Computed values

rhombohedral CS14 (space group R-3m, No. 166) / PBEsol+D3(BJ) / mean atomic volume 22.3 Å3/atom [measured: volume 25.30 Å³/atom (diffraction)]
hexagonal Cu2Ge (space group P-62m, No. 189) / TM (remark: doubtful: it includes the strain energy of another functional's geometry) / energy relative to the Fm-3m phase -40.90 meV atom⁻¹